{"compound": "copper hydride (CuH)", "space_group": "P6_3mc, hexagonal", "system": "-1% biaxial strain in the (10-10) plane", "method": "PBE", "lowest zone-centre optic mode frequency (negative when imaginary) [cm-1]": 88.34}
{"compound": "beryllium bromide (BeBr2)", "space_group": "P3_121, trigonal", "method": "SevenNet-l3i5 (machine-learned potential)", "lowest zone-centre optic mode frequency (negative when imaginary) [cm-1]": 26.98}
{"compound": "Sc2Ge2O5", "space_group": "P-3m1, trigonal", "method": "r²SCAN+rVV10", "formation enthalpy [eV/atom]": -2.3}
{"compound": "Heusler Co2FeSi", "method": "PET-OMat-S (machine-learned potential)", "Voigt–Reuss–Hill shear modulus [GPa]": 66.03, "Hill Young's modulus E_H [GPa]": 177.1, "elastic stiffness constant C11 [GPa]": 221.0, "elastic stiffness constant C12 [GPa]": 167.7, "elastic stiffness constant C44 [GPa]": 119.2, "ν_H": 0.341}
{"compound": "titanium platinum silicide (TiPtSi)", "space_group": "F-43m, cubic", "method": "GW (G₀W₀@PBE)", "theoretical energy gap [eV]": 1.3}
{"compound": "ordered AlP0.5As0.5", "space_group": "R3m, rhombohedral", "system": "-1.5% uniaxial strain along [1-100]", "method": "PBEsol", "remark": "without LO-TO splitting", "highest optical phonon frequency at Γ [cm-1]": 419}
{"compound": "titanium niobium oxide (TiNbO4)", "space_group": "Imm2, orthorhombic", "method": "revPBE", "theoretical energy gap [eV]": 0.0}
{"compound": "scandium tantalum niobium oxide (Sc2TaNbO8)", "space_group": "P2, monoclinic", "system": "-2.4% uniaxial strain along [100]", "method": "LDA", "remark": "doubtful", "directional harmonic mean hole mass ⟨1/m_h*⟩⁻¹ [m₀]": 1.226}
{"compound": "Ag5CdSn2 intermetallic", "space_group": "Pmm2, orthorhombic", "system": "+1% uniaxial strain along [100]", "method": "PBEsol", "mean atomic volume [Å3/atom]": 19}
{"compound": "Au3TaS2Te2", "space_group": "Cmm2, orthorhombic", "method": "MACE-MPA-0 (machine-learned potential)", "remark": "without LO-TO splitting", "highest optical phonon frequency at Γ [cm-1]": 325}
{"compound": "tin oxide (SnO)", "space_group": "Pmn2_1, orthorhombic", "method": "optB86b-vdW", "mean atomic volume [Å3/atom]": 18, "experiment": "SnO (P4/nmm): volume 17.48 Å³/atom (diffraction)"}
{"compound": "lead hafnium zirconium oxide (Pb3HfZrO7)", "space_group": "I4mm, tetragonal", "method": "PBEsol", "formation enthalpy [eV/atom]": -2.3}